{"compound": "BaSiO3", "space_group": "P2_12_12_1", "method": "r²SCAN", "unit cell dimension a [angstrom]": 4.587, "length of lattice vector b [angstrom]": 5.617, "lattice parameter c [angstrom]": 12.48, "density ρ [g/cm3]": 4.410, "average nearest-neighbor distance [angstrom]": 1.820, "shortest Si–neighbor distance in the first coordination shell [angstrom]": 1.602, "expt.": "a = 4.585, b = 5.619, c = 12.45 Å (powder XRD, on the paper's own axes), density 4.399 g/cm³ (orthorhombic, 298 K)"}
{"compound": "Nb10Sn7", "space_group": "P-31m", "system": "in the unit cell of Nb10Pb7", "method": "r²SCAN", "bulk modulus K [GPa]": 89}
{"compound": "Mn3CoPtNi5", "space_group": "Pm", "method": "PET-OMat-S (machine-learned potential)", "remark": "without LO-TO splitting", "maximum zone-center phonon frequency (no LO-TO splitting) [cm-1]": 289}
{"compound": "Mg2Y2MnS6", "space_group": "C2/m", "method": "TASK", "max. atomic spin moment m_s [μB]": 4.560}
{"compound": "TiTa2VS8", "space_group": "P2/m", "method": "HSE06+D3(BJ)", "magnetic moment per atom [μB per atom]": 0.16}
{"compound": "HfSnSe2Te2", "space_group": "P3m1", "system": "at 6 GPa", "method": "rev-vdW-DF2", "D(E) averaged from about 0.4 eV below to about 0.4 eV above E_F [states/eV per atom]": 0.394}
{"compound": "W2HfS5Te", "space_group": "P3m1", "method": "r²SCAN+D3(BJ)", "formation energy from the elements [eV atom⁻¹]": -0.98}
{"compound": "V2CoIrSi2", "space_group": "P-4m2", "method": "HSE", "average volume per atom [A^3/atom]": 14.1}